Crystal, Symmetry, Case, Theory, Volume per atom [Å³/atom], expt.
face-centered cubic palladium, -, -, PET-MAD-S 1.6 (machine-learned potential), 14.9, volume = 14.71 Å³/atom (diffraction)
ScTaO4, P21/c, -, PBE, 12.0, -
SnRuSr2O6, "P4/mmm, tetragonal", at 5 GPa, PET-OMat-S (machine-learned potential), 12.8, -
MgCd2Te3, P63mc, -, r2SCAN, 34.8, -
SnIn3, "Cmmm, orthorhombic", -0.75% (010) biaxial strain, r2SCAN, 26.4, -
baddeleyite-type hafnium dioxide, -, -0.75% (001) biaxial strain, SevenNet-0 (machine-learned potential), 11.5, unstrained HfO2 (P21/c): volume = 11.53 Å³/atom (diffraction)
γ-tellurium dioxide, -, -1.5% (001) biaxial strain, PBE, 16.5, unstrained TeO2 (P212121): volume = 15.23 Å³/atom (diffraction)
B6N5P, "R32, rhombohedral", at 4 GPa, GFN1-xTB (tight binding), 9.1, -
ReVS4, "P-6m2, hexagonal", -, LDA, 15.7, -
Au2SrO4, "I4_1/a, tetragonal", -, SevenNet-0 (machine-learned potential), 14.7, volume = 13.88 Å³/atom (diffraction)
aurous sulfide, "Pn-3m, cubic", -, SevenNet-0+D3(BJ) (machine-learned potential), 24.3, volume = 21.09 Å³/atom (diffraction)
TaNiAl2, I4/mmm, -, PBEsol, 14.3, -
ringwoodite (magnesium orthosilicate), -, -, LDA, 9.2, volume = 9.36 Å³/atom (diffraction)
Ge2NI, Pmn21, -, LDA, 20.2, -
SnAl2SrO6, "R32, rhombohedral", -, PBEsol, 10.4, -
Ni4Eu9Mg5, "P4/mmm, tetragonal", -, PBE+U, 28.8, -
zincblende gallium(III) nitride, "F-43m, cubic", -, rev-vdW-DF2, 11.6, GaN (P63mc): volume = 11.52 Å³/atom (diffraction)
Rh11Fe4Y5B4, "P4/mmm, tetragonal", -, PBE, 14.7, -
CdB2HfO6, R-3, at 3 GPa, PBEsol, 10.6, -
HgTi3, "Pm-3m, cubic", -, PBEsol, 16.9, volume = 18.07 Å³/atom (diffraction)
PdTi3Si4, "Pm, monoclinic", +1% (001) biaxial strain, PBEsol, 14.6, -
Al2Sc2InYN6, "C2, monoclinic", -1.6% uniaxial deformation along [010], PBE, 11.3, -
CrHf4N5, "I4/m, tetragonal", -, r2SCAN, 11.2, -
SnGeSiSe6, "Cc, monoclinic", -, PBE, 29.9, -
Nb3SnPb2O9, "P-3m1, trigonal", +1.6% (0001) biaxial strain, PBE, 13.7, -
Co2GeSi, "P2_1, monoclinic", -1% uniaxial deformation along [010], CHGNet 0.3.0 (machine-learned potential), 11.6, -
GaIn3As3Sb, "Pmm2, orthorhombic", -, PBEsol, 28.2, -
PdPtSi2, "Cc, monoclinic", +2% (010) biaxial strain, PBE, 15.5, -
SnGe, "R-3m, rhombohedral", +1% (0001) biaxial strain, PET-MAD-S 1.6 (machine-learned potential), 29.8, -
W2Ti2CN, "I-4m2, tetragonal", -, r2SCAN, 12.5, -
Fe2PtNi9, P4/mmm, -, EAM (force field), 11.2, -
Al2AsSb, "P-4m2, tetragonal", -, PBE+D3(BJ), 25.8, -